Simulation summary

| compound | symmetry | system | theory | remark | result | experimental value |
|---|---|---|---|---|---|---|
| InAlAsSb | R3m | - | PET-OMAD-S (machine-learned potential) | - | lowest optical phonon at the zone centre (negative if imaginary) 43.32 cm⁻¹ | - |
| alpha-Sn | Fd-3m | - | MACE-MPA-0 (machine-learned potential) | - | volume 35.8 Å³/atom | volume = 34.19 Å³/atom (diffraction) |
| BaPbHfZrO6 | Pmmm | -2% uniaxial strain along [010] | r²SCAN | - | electron effective mass 0.62 m_e | - |
| scandium aluminum gallium nitride (Sc2AlGa3N6) | P2/m | - | PET-OMat-S (machine-learned potential) | - | lowest optical phonon at the zone centre (negative if imaginary) 98.00 cm⁻¹ | - |
| rutile-type IrO2 | - | - | DFT-LDA | - | density of states within about 0.2 eV of the Fermi level 0.464 states/eV per atom | - |
| lithium zinc vanadium fluoride (Li2ZnVF7) | Imma | - | PBE+U | - | lattice constant a 7.441 Å; lattice constant b 10.50 Å; lattice constant c 7.022 Å | - |
| cubic GeS | Fm-3m | under an applied pressure of 2 GPa | r²SCAN | - | volume 19.1 Å³/atom | GeS (Pnma) at ambient pressure: volume = 20.54 Å³/atom (diffraction) |
| zinc-blende MnSe | - | - | GGA-PBEsol | not the ground state | density of states within about 0.2 eV of the Fermi level 0.461 states/eV per atom; mean Fermi velocity 2.148 10⁵ m/s; spin polarisation near the Fermi level -39.01 %; largest spin moment on one atom 4.295 μB | - |
| bismuth aluminum oxide (BiAlO3) | R-3 | under an applied pressure of 4.5 GPa | GGA-PBEsol | - | lattice constant a 5.007 Å; lattice constant c 17.47 Å; density 7.458 g/cm³; mean distance to the nearest neighbour 1.932 Å; mean distance from the Bi site to its 6 nearest neighbours 2.640 Å | BiAlO3 (perovskite, R3c) at ambient pressure: density = 8.201 g/cm³ (from unit-cell volume) |
| lanthanum aluminum iron oxide (La4Al3FeO12) | Im-3m | - | GGA-PBEsol | - | magnetic moment 0.25 μB/atom | - |
| La9Mn8Fe2As10 | Immm | - | GGA-PBE | - | lattice constant a 5.821 Å; lattice constant b 13.84 Å; lattice constant c 14.79 Å | - |
| hafnium molybdenum nitride (HfMo2N3) | Cm | - | PET-MAD-S 1.6 (machine-learned potential) | - | elastic Debye temperature 565.4 K | - |